In experiments on K (Im-3m), the volume is 71.77 Å³/atom (66 K, diffraction).
Task: estimate the PET-OMAD-S (machine-learned potential) result for K (elemental potassium) in Im3̄m, No. 229.
Answer: V/N 70.5 Å³ per atom

Task: estimate the AM05 result for Si1 V1 in Cmmm, No. 65.
Answer: V/N 12.6 Å³ per atom

Q: What does DFT-LDA give for ordered Sn₀.₂₅Ge₀.₇₅ in P3m1, No. 156?
A: The V/N is 24.5 Å³ per atom.

Task: estimate the DFT-LDA result for Sn3SiO8 in Cmmm (at 15 GPa).
Answer: V/N 10.3 Å³ per atom

Task: estimate the SevenNet-0 (machine-learned potential) result for ordered Cd₀.₆Zn₀.₄Se in R3m, No. 160.
Answer: V/N 27.4 Å³ per atom

As measured, SiO2 (P3221) has a volume of 12.54 Å³/atom (diffraction).
Task: estimate the DFT (PBE) result for alpha-quartz silicon(IV) oxide in P3₂21, No. 154.
Answer: V/N 13.3 Å³ per atom

When PbBiO2Cl (Cmcm) is measured, the volume is 19.49 Å³/atom (diffraction).
Q: What does DFT (PBEsol) give for perite PbBiO₂Cl?
A: The V/N is 19.2 Å³ per atom.

Task: estimate the PBE+SOC result for ordered ZnS₀.₅Se₀.₅ in P3m1, No. 156.
Answer: V/N 21.8 Å³ per atom

Task: estimate the DFT (PBE) result for Sc2PbZrO6 in Pmn21 (+3% uniaxial strain along [100]).
Answer: V/N 13.0 Å³ per atom

Task: estimate the GFN1-xTB (tight binding) result for ordered Si₀.₅Ge₀.₅ in R3̄m, No. 166 (biaxial ε_∥ = -1%, (112̄0) plane).
Answer: V/N 22.9 Å³ per atom

Q: What does DFT (PBE) give for Hg1 Mg2 O3 in Cm, No. 8?
A: The V/N is 13.9 Å³ per atom.

Experiment gives NaBr (Fm-3m) a volume of 26.65 Å³/atom (305 K, diffraction).
Q: What does SevenNet-0 (machine-learned potential) give for rock-salt sodium bromide in Fm3̄m, No. 225?
A: The V/N is 27.4 Å³ per atom.

Experimentally, AuBr (I41/amd) at ambient pressure has a volume of 27.85 Å³/atom (diffraction).
Task: estimate the AM05 result for AuBr in I41/amd (at 4 GPa).
Answer: V/N 24.4 Å³ per atom

Task: estimate the MACE-MPA-0 (machine-learned potential) result for Al1 In1 S3 in R32, No. 155.
Answer: V/N 20.0 Å³ per atom

Q: What does PET-MAD-S 1.6 (machine-learned potential) give for SrMgS2 in R-3m (+1% uniaxial strain along [11-20])?
A: The V/N is 22.4 Å³ per atom.

Task: estimate the DFT (PBEsol) result for Hf2 K1 La1 O6 in P4/mmm, No. 123.
Answer: V/N 13.6 Å³ per atom

Task: estimate the PET-OMat-S (machine-learned potential) result for Ge1 Hf1 Si1 Zr1 in Pmm2, No. 25.
Answer: V/N 18.6 Å³ per atom

Task: estimate the DFT-LDA result for ordered Hf₀.₇₅Zr₀.₂₅O₂ in C2/m, No. 12 (biaxial ε_∥ = -2%, (001) plane).
Answer: V/N 12.0 Å³ per atom

Task: estimate the PET-OMat-S (machine-learned potential) result for Hg1 Mn1 Te2 in P4̄m2, No. 115 (remark: not the ground state).
Answer: V/N 34.1 Å³ per atom

Q: What does DFT (r2SCAN) give for Lu2 Ni1 S6 Si1 in P4/mmm, No. 123?
A: The V/N is 18.2 Å³ per atom.

Measurements on NaBS2 (R-3c) find a volume of 20.65 Å³/atom (diffraction).
Task: estimate the DFT (PBE) result for NaBS₂ (sodium metathioborate) in Pmc2₁, No. 26.
Answer: V/N 22.2 Å³ per atom

Q: What does PET-OMat-S (machine-learned potential) give for In2GaAlS6 in R3 (R3 order with 50% unlike pairs)?
A: The V/N is 20.5 Å³ per atom.

In experiments on unstrained PtSi (Pnma), the volume is 14.79 Å³/atom (diffraction).
Task: estimate the PET-OMAD-S (machine-learned potential) result for MnP-type platinum monosilicide (biaxial ε_∥ = -2%, (001) plane).
Answer: V/N 14.6 Å³ per atom

Q: What does PET-OMat-S+D3(BJ) (machine-learned potential) give for C2 Si1 Zr1 in P6₃mc, No. 186 (biaxial ε_∥ = +2%, (0001) plane)?
A: The V/N is 13.6 Å³ per atom.